r²SCANh, of the electrons alone, at long wavelengths run on Y₃Ge₆N₁₁ (P4bm) finished: double refraction = 0.009, optical index n = 2.250
r²SCAN+rVV10 run on Ga3Te2Se (Cmcm) finished: volume per atom = 28.5 Å^3/atom
r²SCAN+rVV10 run on PbHfS₃ (Cmcm) finished: volume per atom = 22.6 Å^3/atom [expt.: PbHfS3 (Pnma): volume = 23.40 Å³/atom (diffraction)]
r²SCANh run on trirutile-type LiNbMoO₆ finished: magnetic moment = 0.00 μB/atom
r2SCAN meta-GGA run on CoSc₂RhTe₂ (P4̄m2), (0 0 1) surface, no spin finished: surface energy per unit area = 1.24 J m⁻²
r2SCAN meta-GGA run on Li₂Ir (P6/mmm) finished: compression modulus = 89 GPa
strained cells' levels (r²SCAN, without spin-orbit coupling) run on AgBiSe2 (Fd-3m), temperature: 600, bands: hse06, carriers: electrons, doping: 19 finished: deformation potential Ξ of the conduction band = 3.0 eV
HSE06 hybrid DFT run on NaLiTe (P4/nmm) finished: volume per atom = 24.9 Å^3/atom [expt.: NaLiTe (Pnma): volume = 25.07 Å³/atom (diffraction)]
r²SCAN+U run on Cs4FeWO8 (P21/m) finished: volume per atom = 22.2 Å^3/atom
r2SCAN meta-GGA run on CaSn₃ (Pm3̄m) finished: calculated density = 6.18 g/cm3, E_coh per atom = 3.32 eV atom⁻¹, total density of states (TDOS) at EF = 0.236 per eV per atom [expt.: density = 5.989 g/cm³ (298 K)]
HSE06 hybrid DFT run on Ba2Hf2Ge3O12 (P212121) finished: computed min. direct gap = 5.88 eV, computed band gap including spin-orbit coupling = 5.88 eV
r2SCAN meta-GGA run on Rb₃Ca₂VMo₂O₁₂ (C2/c) finished: magnetic moment = 0.00 μB/atom
r²SCAN+D4 run on PNS (P212121) finished: compression modulus = 37 GPa
r²SCAN+rVV10 run on RbB₄N₄ (P6̄m2) finished: variation of reflectance R with polarisation at 1550 nm = 36 points
r²SCAN+rVV10 run on Bi6TaO12 (R-3) finished: heat of formation = -1.64 eV atom⁻¹
r²SCAN+U run on LiTiMoO₄ (P4₁22) finished: volume per atom = 11.3 Å^3/atom
r²SCAN+rVV10 run on Ga₂Al₃Sb₃Te₃ (P1) finished: shear modulus μ = 26 GPa, Young's modulus E = 64 GPa
r²SCAN, with independent particles run on La₆MgCo₂ (Immm) finished: Im(ñ) of the film at 193 nm = 1.74, index of refraction of the film at 193 nm = 0.77
r2SCAN meta-GGA run on SrSc₄O₆ (C2/m) finished: energy width ΔE of the transparent range above the lowest plasmon resonance = 3.13 eV, bandwidth of hyperbolic dispersion = 0.82 eV, chroma C* = 69, L* value = 72, CIELAB red–green component = 5, CIELAB b* = 69
r²SCAN+U run on Bi2NiMnO6 (P21/c) finished: compression modulus = 144 GPa
r2SCAN meta-GGA run on YSc₂P₂S (Immm) finished: ρ(300 K) = 15.1 μΩ cm
r²SCAN+rVV10 run on LaBe₂N₂ (I4/mcm) finished: magnetic moment = 0.00 μB/atom
r²SCAN+rVV10 run on BiNi₂Te₃ (P3̄m1), (101̄2) surface, no spin finished: surface energy per unit area = 0.50 J m⁻²
r2SCAN meta-GGA run on BaTi₂O₅ (barium dititanate) (C2) finished: shear modulus μ = 70 GPa, Young's modulus E = 180 GPa
r2SCAN meta-GGA run on IrBe₂ (I4/mmm), (0 0 1) surface finished: surface energy per unit area = 1.24 J m⁻²
r2SCAN meta-GGA run on Hf2ZrC3 (P-3m1) finished: ρ(300 K) = 14.7 μΩ cm
r2SCAN meta-GGA run on AgAl₂ (Fm3̄m) finished: calculated density = 4.86 g/cm3, E_coh per atom = 3.35 eV atom⁻¹, total density of states (TDOS) at EF = 0.282 per eV per atom
r²SCAN+rVV10 run on Ge₃Te₂Se (P3m1) finished: computed energy gap = 0.56 eV
r²SCAN+U run on HfW₃O₈ (P3m1) finished: compression modulus = 214 GPa
Eliashberg theory (on r²SCAN's linear response, with PBEsol's spin-orbit correction) run on Sn₆GeAs₇ (R3̄), spin-orbit: if heavy finished: ξ_clean (r²SCAN, incl. spin-orbit coupling correction, if any) = 265 nm, spread of the SC gap Δ(k) over the FS (r2SCAN, incl. any SOC correction) = 25 %, r2SCAN λ⟨ω²⟩ with spin-orbit correction where applied = 121 meV²
r²SCAN, from the optical spectrum run on AgSb₂As (P4mm) finished: ħω_p (Drude) = 6.37 eV
r²SCAN+D4 run on SbBrF₂ (P2₁/c) finished: calculated density = 4.57 g/cm3, E_compound − E_competing phases = 17 meV per atom